Simulation summary

1. PbTh3Sb2 [P-3m1, No. 164]: isotropic Eliashberg theory in PBEsol superconducting transition temperature from isotropic Eliashberg theory 0.0 K
2. Ir4YBa [F-43m, No. 216]: r2SCAN D_calc 14.50 g/cc, energy above the lowest-energy combination of other phases 198 meV atom⁻¹, cohesive energy of the solid 6.19 eV per atom, D(E_F) 1.05 per eV per atom
3. NaSbBr3F [P-1, No. 2]: DD-r²SCANH with spin-orbit coupling minimum direct energy gap less the fundamental gap with the dielectric-dependent hybrid DD-r²SCANH 0.06 eV
4. MnMgCs2Cl6 [Fm-3m, No. 225], kelvin: 600: PBEsol+DMFT on the frontier bands at 600 K, paramagnetic band gap in the paramagnetic state (frontier-band DMFT) 5.6 eV, long-lived local moment along one axis from paramagnetic DMFT on the frontier bands 5 Bohr magnetons, instantaneous on-site magnetic moment along a single axis from dynamical mean-field theory applied to the frontier bands 5 Bohr magnetons
5. Ra2Ag2Pb [Immm]: r²SCAN+rVV10 D_calc 8.76 g/cc, cohesive energy of the solid 2.91 eV per atom, D(E_F) 0.209 per eV per atom
6. Zn4P2Se [P42/nmc, No. 137]: r2SCAN mean atomic volume 19.4 Å^3/atom
7. Cd2O5S [C2/m, No. 12]: r²SCAN+D4 formation energy per atom -1.46 eV per atom
8. Na2ZrO3 (sodium metazirconate) [C2/m, No. 12]: HSE06 computed electronic band gap 6.10 eV
9. RhTh2SiP [P63/mmc, No. 194], element: Rh: r²SCAN, with a core hole mean E_B(Rh 3d5/2) with the core hole included 306.99 eV, site-to-site spread in Rh 3d5/2 binding energy (max − min) 0.00 eV
10. Th2(CN2)N2 [Immm]: r2SCAN electronic contribution to the dielectric constant 4.72, lowest optical phonon frequency at Γ 78 1/cm, ω_max(Γ) with LO–TO splitting 2194 1/cm, average frequency ω_avg of the polar lattice vibrations 260 1/cm
11. BaHI (barium hydride iodide) [P4/nmm, No. 129]: time-dependent LDA main EELS peak energy (TDDFT) 22.4 eV
12. Tl3MgCa2 [P4/mmm, No. 123], wavelength: 300, thickness: 10: PBEsol, for the best-conducting or the mean polarisation energy of the lowest-lying plasmon mode for the most conducting or the mean polarization 10.25 eV
13. Au3Rb2 [Immm, No. 71]: r²SCAN+rVV10 mean atomic volume 28.3 Å^3/atom [experiment: volume = 28.51 Å³/atom (diffraction)]
14. Ag2Ba2O [Ibam, No. 72]: HSE06 D_calc 5.18 g/cc
15. wulfenite (lead(II) molybdate) [I41/a, No. 88]: r²SCAN, averaged at 300 K mean hole effective mass m_h* 1.57 m0
16. PaAs2 [P4/nmm, No. 129]: r2SCAN mean atomic volume 21.9 Å^3/atom [experiment: volume = 21.33 Å³/atom (diffraction)]